Computed values

Task: estimate the r²SCAN result for AgCaSb (P-62m).
Answer: V/N 24.8 Å3/atom
Measurements on AgCaSb (Pnma) find a volume of 24.75 Å³/atom (diffraction).

Task: estimate the r2SCAN+U result for MnZn4O5 (Cm).
Answer: V/N 12.1 Å3/atom

Q: What does r²SCAN give for CoCuSiS4 (Imma)?
A: The V/N is 15.6 Å3/atom.

Q: What does r²SCAN give for La8RhGa2 (C2/m)?
A: The V/N is 30.2 Å3/atom.

Q: What does r²SCAN give for ScYN2 (P4/mmm)?
A: The V/N is 13.1 Å3/atom.

Task: estimate the r²SCAN result for half-Heusler TiNiGe (F-43m).
Answer: V/N 14.8 Å3/atom

Task: estimate the r2SCAN+rVV10 result for SnGaSe (R-3m).
Answer: V/N 28.1 Å3/atom

Task: estimate the r²SCAN result for Ga3AuSr4 (Pmm2).
Answer: V/N 30.8 Å3/atom

Q: What does r²SCAN give for KAcS2O8 (P-1)?
A: The V/N is 13.9 Å3/atom.

Task: estimate the r2SCAN+rVV10 result for Sn3Te2S (C2/c).
Answer: V/N 29.3 Å3/atom

Task: estimate the r²SCAN result for Mg5Ca2P3N2 (I4/mmm).
Answer: V/N 16.7 Å3/atom

Task: estimate the r²SCAN result for Zn8MgLa3 (R3m).
Answer: V/N 20.1 Å3/atom

Q: What does r²SCAN give for Ag3MnSc3Se8 (R-3m)?
A: The V/N is 22.9 Å3/atom.

Task: estimate the r²SCAN result for LaCu2GaSn (P4/nmm).
Answer: V/N 19.9 Å3/atom

Q: What does r2SCAN+U+rVV10 give for FePbBr5 (C2/c)?
A: The V/N is 36.9 Å3/atom.

Task: estimate the r²SCAN result for Ti3Rh4Zn (P4/mmm).
Answer: V/N 14.3 Å3/atom

Task: estimate the r²SCAN result for Ga4Pt4Pd5 (I4/m).
Answer: V/N 14.8 Å3/atom

Task: estimate the r2SCAN+rVV10 result for Al2Se5 (I4/m).
Answer: V/N 24.3 Å3/atom

Q: What does r²SCAN give for In4YLa (Imm2)?
A: The V/N is 27.1 Å3/atom.

Q: What does r2SCAN+rVV10 give for Bi2Ca3F (Pnma)?
A: The V/N is 27.7 Å3/atom.

Q: What does r²SCAN give for Cr2HgBaO8 (R-3)?
A: The V/N is 14.4 Å3/atom.

Q: What does r²SCAN give for Ga5Ir6Sc (Immm)?
A: The V/N is 14.2 Å3/atom.

Q: What does r²SCAN give for Zn6Cu6Zr (Immm)?
A: The V/N is 13.4 Å3/atom.

Q: What does r2SCAN+U give for SnPa2CoO8 (Cmmm)?
A: The V/N is 13.5 Å3/atom.

Task: estimate the r2SCAN+rVV10 result for HgC3NH4Br2 (P-1).
Answer: V/N 14.9 Å3/atom
Experiment gives it a volume of 15.39 Å³/atom (100 K, diffraction).

Q: What does r2SCAN+U give for MnAg3Cl2F6 (C2/m)?
A: The V/N is 15.8 Å3/atom.

Q: What does r²SCAN give for monoclinic samarium oxymolybdate?
A: The V/N is 13.5 Å3/atom.

Task: estimate the r²SCAN result for ScPSe (P4/nmm).
Answer: V/N 18.3 Å3/atom

Task: estimate the r2SCAN+rVV10 result for SnCdPbBr6 (P4_2nm).
Answer: V/N 34.2 Å3/atom

Task: estimate the r2SCAN+rVV10 result for ordered Cd0.75Zn0.25Te (P-43m).
Answer: V/N 32.9 Å3/atom

Task: estimate the r2SCAN+rVV10 result for Ba4AsSe3 (I4/mmm).
Answer: V/N 36.3 Å3/atom

Task: estimate the r²SCAN result for Pd13Pt2 (P-1).
Answer: V/N 15.0 Å3/atom